Computed values

compound, symmetry, case, experiment, theory, remark, result
C2Ga2HfSc3, P3m1, -, -, SevenNet-l3i5 (machine-learned potential), -, formation energy -0.65 eV/atom
BiEr2S2, I4/mmm, -, -, DFT (PBEsol), -, formation energy -1.23 eV/atom
RbK4AuAs2, R-3m, -, -, HSE06 hybrid DFT, -, calculated energy band gap 1.43 eV
GeOTi2, R3m, -, -, HSE12, -, lowest zone-centre optic mode frequency (negative when imaginary) 98.88 1/cm
Be4HgSTe4, R3m, -, -, DFT (PBEsol), doubtful, me* 0.49 mₑ
Co3Si, Pm-3m, -, "Co3Si (phase not stated): band gap = 0 eV (metallic, no gap)", AM05, -, calculated energy band gap 0.00 eV
SrCaSn2TeS3, Pm, -, -, PET-OMat-S (machine-learned potential), -, Hill shear modulus 17.29 GPa; modulus of elasticity (Hill average) 43.09 GPa; highest Γ-point phonon frequency of the simulation cell 236.1 1/cm; alloy formation enthalpy from the P2/m parent compounds SrCaSn2Te4 and SrCaSn2S4 30.28 meV atom⁻¹; isotropic Poisson ratio (VRH) 0.246; vL (polycrystal) 3.488 km s⁻¹
Ti4AlSiC2, P-6m2, -, -, r2SCAN meta-GGA, -, a-axis lattice constant 3.051 Å; length of lattice vector c 13.25 Å; ρ 4.205 g/cm³; average nearest-neighbor distance 2.275 Å
AcInTe2, P2_1/m, -, -, HSE06 hybrid DFT, -, calculated energy band gap 1.73 eV
rutile GeO2, P4_2/mnm, biaxially strained by -1% in the (110) plane, unstrained GeO2 (P42/mnm): volume = 9.21 Å³/atom (diffraction), rigid-ion Morse (force field), -, volume per atom 9.3 Å³ per atom
wurtzite GaAs, P63mc, +4.5% shear strain between [0001] and [11-20], "GaAs (P63mc): highest zone-centre phonon = 267 cm⁻¹ (nanostructure, Raman scattering at room temperature)", PET-MAD-S 1.6 (machine-learned potential), without LO-TO splitting, highest optical phonon frequency at Γ 262 1/cm
BeCd3Se2Te2, Cmm2, -, -, DFT (PBEsol), -, formation energy -0.45 eV/atom
AlGa2N4Y, Pmm2, lattice fixed to that of ScGa2AlN4, -, r2SCAN meta-GGA, -, calculated min. direct gap 2.947 eV
Sc3InAlN5, R3m, -, -, r2SCAN meta-GGA, without LO-TO splitting, highest optical phonon frequency at Γ 701 1/cm
LaN, P6_3/mmc, -, -, HSE06 hybrid DFT, -, calculated energy band gap 0.58 eV
ordered Sn0.5Ge1.5C, P3m1, biaxially strained by +1.6% in the (0001) plane, -, r2SCAN meta-GGA, -, volume per atom 17.4 Å³ per atom
H4La2Te, R-3m, -, -, r2SCAN meta-GGA, -, formation energy -1.03 eV/atom
BaLa2Ni, R3m, -, -, r2SCAN meta-GGA, -, volume per atom 38.4 Å³ per atom
AsBaMn2P, I4mm, -, -, HSE06 hybrid DFT, doubtful: it relaxed to a cell whose proportions differ from the given one's by over 8%, DOS near EF (about ±0.2 eV) 0.115 states/eV per atom; spin polarisation in the vicinity of the Fermi level -14.03 %; Hill shear modulus 23.57 GPa; modulus of elasticity (Hill average) 60.33 GPa; elastic modulus C11 112.4 GPa; elastic modulus C12 17.64 GPa
AsNiZn, P4/nmm, -, -, DFT (PBEsol), -, resistivity–mean free path product in the basal plane 11.15 10⁻¹⁶ Ω m²; c-axis resistivity scaling figure of merit (ρ0λ) 11.93 10⁻¹⁶ Ω m²; isotropic Poisson ratio (VRH) 0.323; vL (polycrystal) 4.842 km s⁻¹; transverse wave speed cT in a polycrystalline solid 2.476 km s⁻¹; θD from elastic constants 341.9 K
F6RbRhSr, P312, -, -, r²SCAN+SOC, -, volume per atom 17.3 Å³ per atom
GaAlSe3, Cmc21, -, -, r²SCAN+D4, -, calculated energy band gap 2.18 eV
Al5BN6, P31m, "+3% [0001] uniaxial strain, lateral dimensions fixed", -, HSE06+BSE, -, n_BSE(589 nm) 2.180
RhSrZn, P4/nmm, -, -, DFT (PBEsol), -, resistivity–mean free path product in the basal plane 12.19 10⁻¹⁶ Ω m²; c-axis resistivity scaling figure of merit (ρ0λ) 32.36 10⁻¹⁶ Ω m²; isotropic Poisson ratio (VRH) 0.306; vL (polycrystal) 3.465 km s⁻¹; transverse wave speed cT in a polycrystalline solid 1.833 km s⁻¹; θD from elastic constants 219.5 K
ordered W0.25Mo0.75, Immm, -, -, HISS, -, volume per atom 15.4 Å³ per atom
ordered In0.8Ga0.2P0.4As0.6, R3m, -, -, r2SCAN meta-GGA, -, volume per atom 26.2 Å³ per atom
BaGa2GeMn, P4/mmm, -, -, DFT (PBEsol), -, volume per atom 20.3 Å³ per atom
NaLiMgTe2, P3m1, -, -, PET-OMat-S (machine-learned potential), -, volume per atom 28.7 Å³ per atom
Hg3Mg3Se5Te, P3m1, -, -, CAM-B3LYP, -, calculated min. direct gap 3.177 eV
ordered CaS0.5Te0.5, R-3m, -, -, MACE-MPA-0 (machine-learned potential), -, volume per atom 27.8 Å³ per atom
YScIn2N4, R-3m, -, -, DFT (PBEsol), -, long-wavelength refractive index n∞ averaged over polarisation directions 3.003
Ge2Hg2Sr, I4/mmm, -, -, r2SCAN meta-GGA, -, lowest zone-centre optic mode frequency (negative when imaginary) -40.85 1/cm